[PBEsol] AuSe2Tl (space group #5): mean atomic volume = 27.1 Å3/atom
[r²SCAN+rVV10] CoFe3MnSc (space group #160): mean atomic volume = 13.5 Å3/atom
[LDA] CdMg4Se6Zn (space group #12): mean atomic volume = 19.8 Å3/atom
[PET-MAD-S 1.6 (machine-learned potential)] Ga3AlAsSb3 (space group Pmm2): mean atomic volume = 27.3 Å3/atom
[PET-OMAD-S (machine-learned potential)] Al2PSb (space group #8): mean atomic volume = 24.3 Å3/atom
[PBEsol] monoclinic Cu2GeS3, +0.75% biaxial strain in the (001) plane: mean atomic volume = 18.1 Å3/atom
[r²SCAN-L] Mg3N6TiZr2 (space group #12): mean atomic volume = 10.9 Å3/atom
[r2SCAN] Ga2Hf3Rh6Zn (space group #71): mean atomic volume = 15.2 Å3/atom
[PBEsol] Al10NbTi (space group #149): mean atomic volume = 16.0 Å3/atom
[HSE06] Al3As2GaSb2 (space group #156): mean atomic volume = 26.1 Å3/atom
[HSE06] N5Ta4V (space group #187): mean atomic volume = 10.2 Å3/atom
[r2SCAN] Pt2Au (space group I4/mmm): mean atomic volume = 16.0 Å3/atom
[PET-OMAD-S (machine-learned potential)] BaGeS2 (space group #6): mean atomic volume = 25.4 Å3/atom
[HSE06] AgSiY (space group #189): mean atomic volume = 20.0 Å3/atom
[r²SCAN+rVV10] WO3 (space group P-421m): mean atomic volume = 13.8 Å3/atom [measured: WO3 (P21/c): volume 13.24 Å³/atom (diffraction)]
[r²SCAN+D3(BJ)] Bi4Te3 (space group #166): mean atomic volume = 35.0 Å3/atom
[r²SCAN+D3(BJ)] MoN3W2 (space group #8): mean atomic volume = 10.1 Å3/atom
[PBEsol] AsNa2PS4 (space group #1): mean atomic volume = 22.6 Å3/atom
[r2SCAN] PbTa3 (space group #123): mean atomic volume = 19.2 Å3/atom
[SevenNet-0 (machine-learned potential)] AuCa2P2Pt (space group #187), +4.5% biaxial strain in the (001) plane: mean atomic volume = 21.7 Å3/atom
[r²SCAN+rVV10] MgAlSiN3 (space group P21): mean atomic volume = 10.5 Å3/atom
[rVV10] BaBr2O4 (space group #68): mean atomic volume = 19.0 Å3/atom
[HSE06] IrV5 (space group #65): mean atomic volume = 13.0 Å3/atom
[r²SCAN+SOC] CsS2SnTe (space group #1): mean atomic volume = 37.2 Å3/atom